First-principles data

We ran HISS on CdGeP$_2$ chalcopyrite (remark: without LO-TO splitting) and found that its highest-frequency Γ mode without LO–TO splitting is 412 1/cm.
We ran r²SCAN on PdNa$_2$H$_6$ (#225) (remark: without LO-TO splitting) and found that its highest-frequency Γ mode without LO–TO splitting is 2006 1/cm.
We ran optB88-vdW on Cu2Ga3 (P-3m1) (remark: without LO-TO splitting) and found that its highest-frequency Γ mode without LO–TO splitting is 217 1/cm.
We ran PET-MAD-S 1.6 (machine-learned potential) on AuRbCsF$_6$ (#8) (biaxially strained by +3% in the (010) plane) (remark: without LO-TO splitting) and found that its highest-frequency Γ mode without LO–TO splitting is 579 1/cm.
When RhAgS$_2$ (#160) is calculated with SevenNet-l3i5 (machine-learned potential) (remark: without LO-TO splitting), the highest-frequency Γ mode without LO–TO splitting is 325 1/cm.
When ordered W$_{0.5}$Mo$_{0.5}$Si$_{1.75}$Ge$_{0.25}$ (#107) is calculated with PET-MAD-S 1.6 (machine-learned potential) (remark: without LO-TO splitting), the highest-frequency Γ mode without LO–TO splitting is 432 1/cm.
Experimentally, MgO (rocksalt, Fm-3m) has a highest zone-centre phonon of 396 cm⁻¹ (single crystal, 300 K, infrared spectroscopic ellipsometry). We ran SevenNet-0 (machine-learned potential) on MgO (P3m1) (remark: without LO-TO splitting) and found that its highest-frequency Γ mode without LO–TO splitting is 600 1/cm.
We ran r²SCAN on orthorhombic NiGe (-3% equibiaxial strain in (001), other strain components zero) (remark: without LO-TO splitting) and found that its highest-frequency Γ mode without LO–TO splitting is 313 1/cm.